Computed values

crystal & symmetry & system & theory & volume [Å³/atom] & measured \\
\hline
W5Mo2 & Fmmm & -1.5% biaxial strain in the (001) plane & PBE & 15.8 & - \\
InSnTe$_{2}$ & No. 123 & biaxial ε$_{∥}$ = +1%, (001) plane & r2SCAN & 31.8 & - \\
TaW$_{4}$CN$_{4}$ & No. 187 & - & PBE & 10.5 & - \\
K$_{3}$TaBi$_{2}$O$_{9}$ & No. 123 & - & PBEsol & 14.1 & - \\
15R-ZnS & - & pressure: 6 GPa & PET-OMat-S+D3(BJ) (machine-learned potential) & 18.2 & ZnS (15-layer polytype, R3m) at ambient pressure: volume = 19.85 Å³/atom (diffraction) \\
Tl$_{3}$TiF$_{6}$ & No. 225 & - & SevenNet-l3i5 (machine-learned potential) & 20.2 & - \\
Co$_{2}$PtPd & No. 65 & - & PET-OMat-S (machine-learned potential) & 13.4 & - \\
TaWMoN$_{3}$ & No. 146 & biaxial ε$_{∥}$ = +1.5%, (0001) plane & optB88-vdW & 10.7 & - \\
CuGaO$_{2}$ & No. 156 & - & PBE+D3 & 12.3 & CuGaO2 (R-3m): volume = 11.32 Å³/atom (diffraction) \\
GeBiGaS$_{4}$ & No. 119 & pressure: 1.5 GPa & PET-OMat-S (machine-learned potential) & 21.7 & - \\
PdSe2 & Pa-3 & - & rVV10 & 21.3 & PdSe2 (Pbca): volume = 21.20 Å³/atom (diffraction) \\
Nb$_{3}$Co$_{3}$SnGeSi$_{2}$ & No. 6 & - & PBEsol & 15.2 & - \\